Simulation summary

formula, space group, case, functional, remark, result, observed
cubic aluminum phosphide, -, -2.4% biaxial strain in the (111) plane, r2SCAN meta-GGA, -, calculated VBM–CBM gap 1.69 eV, "unstrained AlP (zincblende, F-43m): band gap 2.52 eV (300 K, indirect)"
chalcopyrite cadmium germanium phosphide, I-42d, -, PET-OMat-S (machine-learned potential), -, formation energy from the elements -0.11 eV atom⁻¹, formation enthalpy -97.2 kJ/mol
V2TiS5Te, P3m1, -, rVV10, -, calculated VBM–CBM gap 0.00 eV, -
WZ indium phosphide, -, -1.6% biaxial strain in the (11-20) plane, GFN1-xTB (tight binding), -, strain energy 4.974 meV atom⁻¹; average of the two in-plane principal stresses (tension taken as positive) -1.852 GPa, -
H6O2ICl, R3m, "-3% biaxial strain in the (0001) plane, other dimensions held", rVV10, -, lowest q = 0 optical phonon frequency ν_opt (minus sign if imaginary) 85.79 cm^-1, -
Pb2Sn3HgTe6, Cm, -, GGA-PBEsol, -, formation energy from the elements -0.27 eV atom⁻¹, -
NaCl-type gallium telluride, -, +4.5% shear strain between [001] and [110], HSE06 hybrid DFT, -, calculated VBM–CBM gap 0.00 eV, "unstrained GaTe (monoclinic layered, C2/m): band gap 1.66 eV (photoluminescence)"
osmium tetroxide, I-42m, -, DFT-LDA, -, lowest q = 0 optical phonon frequency ν_opt (minus sign if imaginary) 124.8 cm^-1, -
CsRbHOI, Cm, -, HSE06 hybrid DFT, "doubtful: the cells may differ in a second way, such as a distortion that only some of them made, so their differences needn't come from the stated change", "calculated direct gap Eg,dir 4.721 eV", -
Pb2Cd3S3Te2, R3m, -, DFT-LDA, doubtful: it includes the strain energy of another functional's geometry, formation energy from the elements -0.36 eV atom⁻¹, -
Ti3MoIr2, Cmmm, -, PET-MAD-S 1.6 (machine-learned potential), -, lowest q = 0 optical phonon frequency ν_opt (minus sign if imaginary) 104.3 cm^-1, -
SrPdZn4, P-6m2, -, GGA-PBEsol, -, lowest q = 0 optical phonon frequency ν_opt (minus sign if imaginary) 82.18 cm^-1, -
YZn2AlGa, F222, -, MACE-MPA-0 (machine-learned potential), -, maximum zone-centre vibrational frequency of the computational cell 274.0 cm^-1; excess enthalpy over a mechanical mixture of I4/mmm YZn2Ga2 and I4/mmm YZn2Al2 -1.773 meV atom⁻¹, -
PbVO2H, P4/mmm, -, HSE06 hybrid DFT, not the ground state, formation energy from the elements -1.34 eV atom⁻¹, -
Y4TeSe3At4, Cm, -, rVV10, doubtful: it relaxed to a cell whose proportions differ from the given one's by over 8%, orientationally averaged effective hole mass (harmonic average) 0.440 mₑ, -
Co3Ag2Ru3, P3m1, -, r2SCAN meta-GGA, not the ground state; without LO-TO splitting, highest phonon wavenumber at q = 0 (without LO–TO splitting) 287 cm^-1, -
Fr2MgH4, I4/mmm, -, GGA-PBEsol, -, formation energy from the elements -0.23 eV atom⁻¹, -
Ag6S2Se, I4/mmm, -, r2SCAN+D3(BJ), doubtful: it includes the strain energy of another functional's geometry, formation energy from the elements -0.07 eV atom⁻¹, -
Hf2Ir, I4/mcm, -, GGA-PBEsol, without LO-TO splitting, highest phonon wavenumber at q = 0 (without LO–TO splitting) 197 cm^-1, -
Al4S4IClBr2, P1, -, rVV10, -, K0 17 GPa, -
AuAl, P213, on the lattice of PdAl, GGA-PBEsol, -, lowest q = 0 optical phonon frequency ν_opt (minus sign if imaginary) 62.34 cm^-1, -
Sc3Y2GaN6, P3m1, -, PET-MAD-S 1.6 (machine-learned potential), -, V/N 14.4 Å³ per atom, -
Sr2AuO4, I4/mmm, on the lattice of Sr2CuO4, HISS, without LO-TO splitting, highest phonon wavenumber at q = 0 (without LO–TO splitting) 936 cm^-1, -
Mg2ScSn, P4/mmm, +1.2% biaxial strain in the (001) plane, CHGNet 0.3.0 (machine-learned potential), without LO-TO splitting, highest phonon wavenumber at q = 0 (without LO–TO splitting) 143 cm^-1, -